DFT results

When barium cobalt sulfide (Ba$_{3}$CoS$_{5}$) [I4/mcm, No. 140] is calculated with r2SCAN meta-GGA, the calculated density is 4.33 g/cm³, the E$_{hull}$ (compound itself excluded from the hull) is 87 meV per atom and the cohesive energy is 4.53 eV/atom.
We ran r2SCAN meta-GGA on ClCoCuSe [I2$_{1}$2$_{1}$2$_{1}$, No. 24] and found that its cell volume per atom is 20.7 Å3/atom.
We ran r2SCAN meta-GGA on the Yb-Ga compound YbGa [Cmcm, No. 63] and found that its magnetic moment is 0.00 μB per atom.
We ran r²SCAN+U on B$_{2}$MnO$_{4}$ [C2, No. 5] and found that its computed minimum direct energy gap is 4.47 eV.
When Li2MnSiO4 [Pm] is calculated with r²SCAN+U, the computed band gap is 3.67 eV.
When the Ti-Co-Au-Zn compound TiCoAuZn [P4/nmm, No. 129] is calculated with r2SCAN meta-GGA, the largest atom-resolved magnetic moment is 1.54 μ_B, the μ$_{0M}$ is 0.26 T, the abs((N_↑ − N_↓)/(N_↑ + N_↓)) at E$_{F}$ is 55 % and the min(E$_{non}$-FM) − E$_{FM}$ is 9 meV per magnetic atom.
When Mn ferrite (MnFe$_{2}$O$_{4}$) [Imma, No. 74] is calculated with PBE+U, the calculated density is 4.82 g/cm³. As measured, MnFe2O4 (spinel, Fd-3m) has a density of 4.87 g/cm³ (X-ray density).
We ran DFT (PBE) on cesium hexafluorobismuthate (CsBiF$_{6}$) [Cmcm, No. 63] and found that its calculated density is 2.57 g/cm³, its E$_{hull}$ (compound itself excluded from the hull) is 16 meV per atom and its cohesive energy is 3.49 eV/atom.
We ran r2SCAN meta-GGA on KO$_{5}$PTc [C2/m, No. 12] (nonmagnetic calculation) and found that its cell volume per atom is 12.3 Å3/atom.
We ran r²SCAN+U on neodymium nickel platinum oxide (Nd$_{2}$NiPtO$_{6}$) [P2$_{1}$/c, No. 14] and found that its current spin polarization along the optimal direction is 0.0 %, its maximal altermagnetic spin-splitting energy is 0.00 eV, its average AM spin splitting is 0.000 eV and its energy of the lowest non-altermagnetic order relative to the lowest altermagnetic order is -4.4 meV per magnetic atom.
We ran r2SCAN meta-GGA on lanthanum ruthenium silicide (La$_{2}$Ru$_{3}$Si$_{3}$) [P4/nmm, No. 129] and found that its calculated density is 7.19 g/cm³, its E$_{hull}$ (compound itself excluded from the hull) is 3 meV per atom, its cohesive energy is 6.00 eV/atom and its total DOS at the Fermi energy is 0.50 per eV per atom.
We ran r²SCAN+U+rVV10 on FeThI5Br [P-1] and found that its formation enthalpy is -1.05 eV/atom.
When AlP [Aem2] is calculated with HSE06 hybrid DFT, the formation enthalpy is -0.65 eV/atom. As measured, AlP (zincblende, F-43m) has a formation enthalpy of -164.4 kJ/mol (298.15 K).
We ran r²SCAN+U on potassium cobalt oxide (KCoO$_{2}$) [I$\bar{4}$, No. 82] and found that its cell volume per atom is 15.1 Å3/atom. As measured, KCoO2 (P4/nmm) has a volume of 14.36 Å³/atom (diffraction).
When thallium iron vanadium sulfide (Tl$_{2}$FeVS$_{4}$) [P4$_{2}$22, No. 93] is calculated with a study of an altermagnet's splitting in HSE06 (with r²SCAN's k-mesh correction) (remark: from a coarse k-mesh), the mean altermagnetic spin-splitting energy calculated with the HSE06 hybrid functional is 0.100 eV.
We ran r2SCAN meta-GGA on GdO$_{4}$Sb [I4$_{1}$/a, No. 88] and found that its calculated density is 7.30 g/cm³, its E$_{hull}$ (compound itself excluded from the hull) is 53 meV per atom and its cohesive energy is 5.51 eV/atom.
When the Lu-Hf-Fe compound LuHfFe$_{4}$ [F$\bar{4}$3m, No. 216] (transition: Curie) is calculated with PBE force theorem, mean field, the Curie point from molecular-field theory with force-theorem exchange constants is 1319 K.
When lanthanum yttrium cobalt iodide (LaY$_{4}$CoI$_{8}$) [P4/m, No. 83] is calculated with r²SCAN+U+rVV10, the computed minimum direct energy gap is 0.18 eV.
We ran r2SCAN meta-GGA on the Au-In-Al compound Au$_{2}$InAl$_{2}$ [P$\bar{3}$m1, No. 164] and found that its cell volume per atom is 19.7 Å3/atom.
When iron vanadium molybdenum oxide (FeVMoO$_{7}$) [P2$_{1}$/c, No. 14] is calculated with r²SCAN+U, the cell volume per atom is 19.1 Å3/atom. Experiment gives FeVMoO7 (P-1) a volume of 14.30 Å³/atom (153 K, diffraction).
When palladium bromide (PdBr$_{4}$) [P2/c, No. 13] is calculated with HSE06 hybrid DFT, the computed band gap is 1.01 eV.
We ran r2SCAN meta-GGA on tantalum nickel silicide (TaNi$_{4}$Si$_{2}$) [P4$_{2}$/mnm, No. 136] and found that its magnetic moment is 0.00 μB per atom.
When YCdGe [P-62m] is calculated with DFT (PBE), the magnetic moment is 0.00 μB per atom.
We ran r²SCANh on AlSbTe [I$\bar{4}$m2, No. 119] and found that its computed minimum direct energy gap is 2.60 eV, its calculated density is 3.48 g/cm³ and its E$_{hull}$ (compound itself excluded from the hull) is 90 meV per atom.
When the Lu-Y-Fe-Co compound LuYFe$_{3}$Co [R3m, No. 160] is calculated with r2SCAN meta-GGA, the largest atom-resolved magnetic moment is 2.64 μ_B, the μ$_{0M}$ is 0.84 T, the abs((N_↑ − N_↓)/(N_↑ + N_↓)) at E$_{F}$ is 5 % and the min(E$_{non}$-FM) − E$_{FM}$ is 156 meV per magnetic atom.
When vanadium monoxide (VO) [Amm2, No. 38] is calculated with r²SCAN+U+rVV10, the calculated density is 5.61 g/cm³ and the E$_{hull}$ (compound itself excluded from the hull) is 25 meV per atom. As measured, VO (rock-salt, Fm-3m) has a density of 5.758 g/cm³ (287 K).
When β-diindium triselenide [R$\bar{3}$m, No. 166] is calculated with r²SCAN+rVV10, the computed ΔE (lowest direct gap − fundamental gap, free-standing 1L) is 0.24 eV, the isolated-layer ionization energy IE (work function if metallic) is 6.54 eV, the vacuum-level shift from one side of a freestanding layer to the other is 0.00 eV, the computed band gap increase from bulk to freestanding monolayer is 0.51 eV and the isolated-layer net areal moment density m/A is 0 μB per nm².
We ran DFT (PBE) on lithium metatitanate (Li$_{2}$TiO$_{3}$) [Cc, No. 9] and found that its calculated density is 2.66 g/cm³, its E$_{hull}$ (compound itself excluded from the hull) is 43 meV per atom and its cohesive energy is 5.58 eV/atom. As measured, Li2TiO3 (β, C2/c) has a density of 3.412 g/cm³ (ceramic, biphasic sample, nominal 50 mol% Li2TiO3 in Li4SiO4, XRD Rietveld refinement).
We ran r²SCAN+U on gallium chromium oxide (GaCrO$_{3}$) [Pnma, No. 62] and found that its calculated density is 5.91 g/cm³ and its E$_{hull}$ (compound itself excluded from the hull) is 113 meV per atom.
When the Sc-Ru-Be compound ScRuBe$_{4}$ [P$\bar{6}$m2, No. 187] (nonmagnetic calculation) is calculated with r2SCAN meta-GGA, the cell volume per atom is 11.9 Å3/atom.
When silver technetium bromide (Ag$_{2}$TcBr$_{6}$) [R$\bar{3}$, No. 148] is calculated with r²SCAN+rVV10, the calculated density is 5.49 g/cm³, the E$_{hull}$ (compound itself excluded from the hull) is -14 meV per atom and the cohesive energy is 2.95 eV/atom.
When the Mg-Bi compound Mg$_{9}$Bi$_{8}$ [R$\bar{3}$m, No. 166] is calculated with r²SCAN+rVV10, the calculated density is 6.52 g/cm³, the cohesive energy is 2.37 eV/atom and the total DOS at the Fermi energy is 0.179 per eV per atom.